rhombohedral Zn₃CdSSe₃ (space group R3m) by PBE0@PBE → theoretical smallest direct gap 2.817 eV
zinc-blende SiSn by DFT-r2SCAN (remark: doubtful: it includes the strain energy of another functional's geometry) → energy relative to the Pm structure -22.20 meV/atom
orthorhombic GeSi₃C₄ (space group Pmm2), external pressure of 4 GPa by rev-vdW-DF2 → theoretical band gap 0.0 eV
MgSiO3 (space group C2/m), -1.5% biaxial strain in the (100) plane by DFT (LDA) (remark: without LO-TO splitting) → top optical phonon 1062 cm-1; vs measured: unstrained MgSiO3 (R-3): highest zone-centre phonon 802 cm⁻¹ (powder, 293 K, Raman spectroscopy)
tetragonal TaTi₃ZrN₅ (space group I4mm) by MACE-MPA-0 (machine-learned potential) → lowest optical phonon at the zone centre (negative if imaginary) 84.69 cm⁻¹
rhombohedral Hf₂SiO (space group R3̄m) by DFT (LDA) → volume 15 Å³/atom
tetragonal TiSrO₃ (space group P4mm), ε_biax = +1.6% in the (001) plane, all other strains zero by GW (G0W0@LDA) → theoretical smallest direct gap 3.805 eV; vs measured: unstrained TiSrO3 (cubic perovskite): smallest direct gap 3.75 eV (298 K, Gamma-Gamma)
Na2TaNbO6 (space group Fm-3m) by revPBE (remark: doubtful: it includes the strain energy of another functional's geometry) → energy relative to the P4mm structure 4.73 meV/atom
layered CoLiO₂ (space group R3̄m), ε_biax = -1.5% in the (112̄0) plane, all other strains zero by GLLB-SC (remark: doubtful) → hole mass (harmonic mean over directions) 4.015 m_e
rhombohedral Ga₂Pt₄MnRe (space group R3̄m) by DFT-PBE → net moment 0.7 μB/atom
orthorhombic V₂HfBaO₇ (space group Imma) by PET-OMat-S (machine-learned potential) (remark: without LO-TO splitting) → top optical phonon 955 cm-1
hexagonal SrKCO₃F (space group P6̄m2), ε_biax = +2% in the (0001) plane, all other strains zero by GLLB-SC → mean electron mass 0.65 m_e